First-principles data

PBEsol gives Na2FrAsSe4 [I-42m, #121] (remark: without LO-TO splitting) a maximum zone-center phonon frequency (no LO-TO splitting) of 284 cm^-1.

PBEsol gives Cs3PS3 [R3m, #160] ([1-100] axis strained uniaxially by -0.75%) (remark: without LO-TO splitting) a maximum zone-center phonon frequency (no LO-TO splitting) of 440 cm^-1.

PBEsol gives GaFeMg [I4mm, #107] (remark: not the ground state; without LO-TO splitting) a maximum zone-center phonon frequency (no LO-TO splitting) of 293 cm^-1.

r2SCAN predicts that AlMgScO4 [R3m, #160] (remark: without LO-TO splitting) has a maximum zone-center phonon frequency (no LO-TO splitting) of 735 cm^-1. Experiment gives AlMgScO4 (alloy, R-3m) a highest zone-centre phonon of 840 cm⁻¹ (polarised Raman scattering).

MACE-MPA-0 (machine-learned potential) predicts that RbSe3Br [R3m, #160] (remark: without LO-TO splitting) has a maximum zone-center phonon frequency (no LO-TO splitting) of 291 cm^-1.

HSE06+D3(BJ) gives C2Cl4S2 [P2_1/c, #14] (remark: without LO-TO splitting) a maximum zone-center phonon frequency (no LO-TO splitting) of 886 cm^-1.

r2SCAN gives TiW2SiC4 [P3m1, #156] (remark: without LO-TO splitting) a maximum zone-center phonon frequency (no LO-TO splitting) of 731 cm^-1.

AM05 predicts that La3CdO [Pm-3m, #221] ([110] axis strained uniaxially by +2%) (remark: without LO-TO splitting) has a maximum zone-center phonon frequency (no LO-TO splitting) of 357 cm^-1.

PET-OMAD-S (machine-learned potential) gives Ti3NbC2N2 [P4mm] (remark: without LO-TO splitting) a maximum zone-center phonon frequency (no LO-TO splitting) of 664 cm^-1.

PBEsol gives Sn2Ga2Zn2Sb5As [C2, #5] (remark: without LO-TO splitting) a maximum zone-center phonon frequency (no LO-TO splitting) of 216 cm^-1.

rVV10 gives tin dibromide (SnBr2) [C2/m, #12] (at p = 2 GPa) (remark: without LO-TO splitting) a maximum zone-center phonon frequency (no LO-TO splitting) of 158 cm^-1.

PET-OMat-S (machine-learned potential) predicts that InPt2Fe [P4/mmm, #123] (remark: not the ground state; without LO-TO splitting) has a maximum zone-center phonon frequency (no LO-TO splitting) of 226 cm^-1.